Calculations on MnS [Cmc21] with DFT-LDA (remark: doubtful) yield a hole mass (harmonic mean over directions) of 1.204 m_e.

Calculations on zinc blende ZnS (+2.4% isotropic strain within the (001) plane) with DFT (PBEsol) yield a volume of 20 Å³/atom. As measured, unstrained ZnS (F-43m) has a volume of 20.51 Å³/atom (diffraction).

With revPBE, we obtain for WTi3O8 [Cmmm] a volume of 11 Å³/atom.

Calculations on ordered W0.5Mo0.5Si2 [C2/m] with WC (remark: doubtful: the average over energy may be far from the value at the Fermi level itself, and can even change the other way) yield a density of states within about 0.2 eV of the Fermi level of 0.086 states/eV per atom.

With DFT (PBEsol), we obtain for TiAuCu2 [P4/mmm] (-2% biaxial strain in the (001) plane) a net moment of 0.1 μB/atom.

With GW (G0W0 from PBE), we obtain for InGa5P3As3 [Cm] (-2.25% biaxial (001) strain at constant perpendicular cell length) a calculated smallest direct gap of 1.540 eV.

Calculations on a nanosheet of NbOBrI (under an in-plane biaxial strain of +0.75%) with DFT (PBEsol) yield an electron affinity of 4.8 eV.

Calculations on PbGeSTe [Pmm2] with DFT (PBEsol) (remark: without LO-TO splitting) yield a top optical phonon of 151 cm-1.

Calculations on Mg3Se2Te [P3m1] (-0.75% isotropic strain within the (0001) plane) with DFT (PBEsol) yield a calculated smallest direct gap of 1.566 eV.

Calculations on Co3PdCu2 [P3m1] with DFT (r2SCAN) yield a density of states within about 0.2 eV of the Fermi level of 0.612 states/eV per atom, a spin polarisation near the Fermi level of -52.32 % and a largest spin moment on one atom of 1.988 μB.

Calculations on inverse perovskite Ti3AlN with MACE-MPA-0+D3(BJ) (machine-learned potential) yield a volume of 14 Å³/atom.

Calculations on ZnCu2 [I4/mmm] with PW91 (remark: doubtful) yield a mean Fermi velocity of 11.75 10⁵ m/s.

With r²SCAN+D3(BJ), we obtain for CdGa2As2 [Cmmm] (P = 2 GPa) a lattice constant a of 3.747 Å, a lattice constant b of 19.30 Å, a lattice constant c of 2.708 Å, a density of 6.809 g/cm³, a mean distance to the nearest neighbour of 2.600 Å and a shortest distance from Ga to its first shell of neighbours of 2.573 Å.

With vdW-DF-cx, we obtain for SnWSe4 [P2/m] a volume of 24 Å³/atom.

Calculations on TaNbAl4 [P2] with DFT (PBE) yield a volume of 17 Å³/atom.

Calculations on ordered In0.75Ga0.25Se [P3m1] (+1% biaxial (11-20) strain at constant perpendicular cell length) with HSE06@PBE yield a calculated band gap of 0.9 eV.

With MACE-MPA-0 (machine-learned potential), we obtain for SrMgZnN2 [P2/c] a volume of 14 Å³/atom.

Calculations on Be4ReGa [F-43m] with DFT (PBE) yield a density of states within about 0.2 eV of the Fermi level of 0.544 states/eV per atom.

With SevenNet-l3i5 (machine-learned potential), we obtain for Sr3Nb2SnO9 [P4/mmm] an elastic constant C44 of 53.04 GPa, a Poisson's ratio (Hill average) of 0.300, a longitudinal speed of sound in a polycrystal of 6.649 km/s, a transverse speed of sound in a polycrystal of 3.557 km/s and an elastic Debye temperature of 492.7 K.

With PW91, we obtain for TaNb2CO2 [Cm] (uniaxial strain ε = +0.5% along [010]) a density of states within about 0.2 eV of the Fermi level of 0.515 states/eV per atom.

With SevenNet-l3i5 (machine-learned potential), we obtain for Cs2TaPAs [Immm] (remark: doubtful: it relaxed to a cell whose proportions differ from the given one's by over 8%; without LO-TO splitting) a top optical phonon of 288 cm-1.

With AM05, we obtain for Sc2InN3 [Immm] (uniaxial strain ε = -1.2% along [100]) a mean electron mass of 0.40 m_e.

With DFT (PBE), we obtain for B2AlP2As [P3m1] (uniaxial strain ε = +2.4% along [0001]) a lowest optical phonon at the zone centre (negative if imaginary) of 105.9 cm⁻¹.

Calculations on Ge3C2 [Imm2] (at 16 GPa) with rev-vdW-DF2 yield a density of states within about 0.2 eV of the Fermi level of 0.125 states/eV per atom.